Q: What does MACE-MPA-0 (machine-learned potential) give for TiHfCN (P4/mmm)?
A: The lowest optical phonon at the zone centre (negative if imaginary) is 184.1 cm⁻¹.

Q: What does PBE give for V9Tc4P (P63/mmc)?
A: The largest spin moment on one atom is 0.000 μB.

Q: What does PBEsol give for Zr<sub>3</sub>WN<sub>4</sub> (P-6m2)?
A: The density of states within about 0.2 eV of the Fermi level is 0.411 states/eV per atom.

Task: estimate the PBE result for trigonal Se (P3121) (remark: doubtful).
Answer: longitudinal speed of sound in a polycrystal 2.112 km/s, transverse speed of sound in a polycrystal 1.260 km/s and elastic Debye temperature 135.2 K
In the lab, Se (P3121) shows a longitudinal speed of sound of 3350 m/s (293 K) and a Debye temperature of 152 K (calorimetric, low-temperature limit). In the lab, Se (amorphous) shows a transverse speed of sound of 0.96 km/s (290 K).

Task: estimate the PBEsol result for CaB<sub>3</sub>C<sub>3</sub> (R3m).
Answer: formation energy 0.0 eV per atom

Q: What does rigid-ion Morse (force field) give for ZrGeO<sub>4</sub> (I-4m2) (remark: doubtful: it relaxed to a cell whose proportions differ from the given one's by over 8%; without LO-TO splitting)?
A: The highest zone-center phonon frequency is 981 cm⁻¹.
In the lab, ZrGeO4 (I41/a) shows a highest zone-centre phonon of 802 cm⁻¹ (powder, Raman spectroscopy).

Task: estimate the PBEsol result for CuPt-ordered Ga<sub>2</sub>PAs (+1.5% [11-20] uniaxial strain) (remark: without LO-TO splitting).
Answer: highest zone-center phonon frequency 356 cm⁻¹

Q: What does PBE+D3(BJ) give for NbPt2Se6 (C2/m)?
A: The lattice constant a is 12.78 Å, the lattice constant b is 3.659 Å, the lattice constant c is 8.386 Å, the density is 8.314 g/cm³, the mean distance to the nearest neighbour is 2.543 Å and the β of the conventional cell is 102.9 °.